Computed values

We ran PBEsol on cubic NbWMo2 (Fm-3m, #225) and found that its lattice parameter a is 6.327 Å, its mass per unit volume is 12.29 g/cc and its mean nearest-neighbour distance is 2.740 Å. When orthorhombic TaGe2 (Fddd, #70) is calculated with TPSS, the D(E) averaged from about 0.2 eV below to about 0.2 eV above EF is 0.395 states/eV per atom. When rhombohedral Hf2IrAgSn2 (R3m, #160) is calculated with PBE, the directionally averaged hole effective mass (harmonic mean) is 0.416 m0. When monoclinic SrSn3O4 (Cm, #8) is calculated with rev-vdW-DF2, the average volume per atom is 17.8 Å3/atom. When tetragonal BaSnO2S (P4/mmm, #123) (pressure: 4 GPa) is calculated with CHGNet 0.3.0 (machine-learned potential), the average volume per atom is 17.8 Å3/atom. When rhombohedral La2FeAlO6 (R-3, #148) (biaxial ε∥ = +0.8%, (0001) plane) is calculated with PBEsol (remark: doubtful: the cell may not be fully relaxed), the average volume per atom is 11.1 Å3/atom. We ran PBEsol on orthorhombic Sb2Se5 (Fdd2, #43) and found that its mass per unit volume is 5.083 g/cc, its mean nearest-neighbour distance is 2.464 Å, its lattice parameter a is 10.30 Å, its unit-cell edge length b is 23.21 Å, its cell parameter along the c axis is 6.980 Å and its mean bond length between the Sb site and its 4 nearest neighbours is 2.779 Å. When Ge2Bi2Se5 (Cm) is calculated with r2SCAN, the average volume per atom is 28.2 Å3/atom. When monoclinic Na4AgAlSn2 (C2/m, #12) is calculated with revPBE, the average volume per atom is 28.1 Å3/atom. When corundum V2O3 (R-3c, #167) is calculated with CHGNet 0.3.0 (machine-learned potential) (remark: doubtful: it relaxed to a cell whose proportions differ from the given one's by over 8%), the average volume per atom is 10.8 Å3/atom. In experiments on it, the volume is 9.86 Å³/atom (diffraction). When WO3 (P-421m) (-1.5% biaxial strain in the (001) plane) is calculated with PBE, the lattice parameter a is 7.520 Å, the cell parameter along the c axis is 4.011 Å, the mass per unit volume is 6.790 g/cc, the mean nearest-neighbour distance is 1.792 Å, the minimum distance from W to its nearest neighbors is 1.751 Å and the distance from tungsten to the furthest atom in its first coordination sphere is 2.262 Å. When unstrained WO3 (monoclinic, P21/c) is measured, the density is 7.2 g/cm³. We ran WC on cubic CsI (Fm-3m, #225) and found that its average volume per atom is 55.3 Å3/atom. Experiment gives CsI (Pm-3m) a volume of 47.62 Å³/atom (diffraction). When tetragonal Cu4Cl3Br (P4/mmm, #123) is calculated with SevenNet-0 (machine-learned potential), the formation energy per atom is -0.03 eV per atom. When monoclinic CdMgW2O8 (P2, #3) is calculated with LDA, the electron band mass is 2.43 m0. We ran WC on rhombohedral ScInGa2O6 (R3, #146) and found that its calculated band gap is 2.97 eV. When tetragonal Ni2B (I4/mcm, #140) (+2% equibiaxial strain in (110), other strain components zero) is calculated with PET-OMat-S (machine-learned potential), the energy difference ΔE with respect to the unstrained lattice is 11.67 meV per atom and the average in-plane stress (tensile positive) is 10.12 GPa. We ran r2SCAN on tetragonal Cs2NaLaCl6 (P4/mmm, #123) (pressure: 8 GPa) and found that its volumetric change is -19.58 %. We ran PBEsol on hexagonal AlNbC2 (P63mc, #186) (remark: doubtful) and found that its mean bond length between the Al site and its 4 nearest neighbours is 2.043 Å. When rhombohedral Cs4CdNi3F12 (R-3m, #166) (biaxial ε∥ = +1.2%, (0001) plane) is calculated with r2SCAN, the highest spin magnetic moment among all atomic sites is 1.749 μ_B, the energy difference ΔE with respect to the unstrained lattice is 1.012 meV per atom and the average in-plane stress (tensile positive) is 1.091 GPa. We ran revPBE on HfTi (R-3m) and found that its D(E) averaged from about 0.2 eV below to about 0.2 eV above EF is 1.610 states/eV per atom and its average vF is 3.766 10⁵ m/s. When orthorhombic Ti8CN3 (C222, #21) is calculated with PBEsol, the lattice parameter a is 5.842 Å, the unit-cell edge length b is 8.796 Å, the cell parameter along the c axis is 5.845 Å, the mass per unit volume is 4.832 g/cc, the mean nearest-neighbour distance is 2.044 Å and the minimum distance from C to its nearest neighbors is 2.059 Å. When tetragonal PbSiC2 (I-42d, #122) is calculated with PET-MAD-S 1.6 (machine-learned potential), the formation energy per atom is 0.63 eV per atom. We ran PBE on monoclinic Hf3Zr3Ti2O16 (C2, #5) and found that its directionally averaged hole effective mass (harmonic mean) is 3.343 m0. We ran LDA on trigonal Cd2MnS2Se (P3m1, #156) (at the lattice parameters of Cd2ZnS2Se) and found that its highest spin magnetic moment among all atomic sites is 4.575 μ_B. We ran PBE+D3(BJ) on trigonal W2Hf2S5Se3 (P3m1, #156) and found that its calculated band gap is 0.00 eV. We ran PBE on orthorhombic MnFe2Pd3 (Pmmm, #47) (at the lattice parameters of MnFe2Ni3) and found that its D(E) averaged from about 0.2 eV below to about 0.2 eV above EF is 1.005 states/eV per atom, its spin polarisation near the Fermi level is 22.64 % and its highest spin magnetic moment among all atomic sites is 2.391 μ_B. We ran PBEsol on trigonal RhCo2 (P-3m1, #164) and found that its lowest optical phonon frequency at Γ (imaginary shown as negative) is 111.8 cm⁻¹. We ran MEAM (force field) on tetragonal CoCu2 (I4/mmm, #139) ([001]–[100] shear strain: +1.2%) and found that its energy difference ΔE with respect to the unstrained lattice is 0.417 meV per atom and its shear stress τ is 0.951 GPa. When trigonal Cr3NiBi4 (P-3m1, #164) is calculated with PBEsol, the magnetic moment per atom is 1.27 μB/atom. When orthorhombic RuIr2NbO8 (Cmmm, #65) is calculated with PBEsol, the average volume per atom is 10.8 Å3/atom. We ran SevenNet-l3i5 (machine-learned potential) on orthorhombic CdZnH4 (Cmmm, #65) and found that its K0 is 54 GPa. We ran r2SCAN on orthorhombic ScMnCo (Imma, #74) ([010]–[001] shear strain: +2.25%) (remark: not the ground state) and found that its D(E) averaged from about 0.2 eV below to about 0.2 eV above EF is 0.797 states/eV per atom, its spin polarisation near the Fermi level is -22.53 % and its highest spin magnetic moment among all atomic sites is 1.884 μ_B.